DFT results

monoclinic RbKPtC2 in P2_1/m by a learned potential, Reuss's bound at 300 K, on a structure that the potential relaxed and DFT didn't → Reuss bulk modulus at room temperature from a machine-learning interatomic potential 27.8 GPa
RhPSe in P213 by a learned potential, Reuss's bound at 300 K, on a structure that the potential relaxed and DFT didn't → Reuss bulk modulus at room temperature from a machine-learning interatomic potential 166.1 GPa
BiPd2O4 in I41/a by a learned potential, Reuss's bound at 300 K, on a structure that the potential relaxed and DFT didn't → Reuss bulk modulus at room temperature from a machine-learning interatomic potential 153.5 GPa
tetragonal SmVO4 in I4_1/amd by a learned potential, Reuss's bound at 300 K, on a structure that the potential relaxed and DFT didn't → Reuss bulk modulus at room temperature from a machine-learning interatomic potential 126.9 GPa; vs experiment: bulk modulus = 129 GPa (powder, high-pressure X-ray diffraction in methanol-ethanol-water)
ScFeGe in P-62m by PET-OMat, Reuss's bound at 300 K, on a structure that the potential relaxed and DFT didn't → Reuss bulk modulus at room temperature from a machine-learning interatomic potential 102.8 GPa
hexagonal NaCa2Al3 in P6_3/mmc by PET-OMat, Reuss's bound at 300 K (on a structure that the potential relaxed and DFT didn't) → Reuss bulk modulus at room temperature from a machine-learning interatomic potential 35 GPa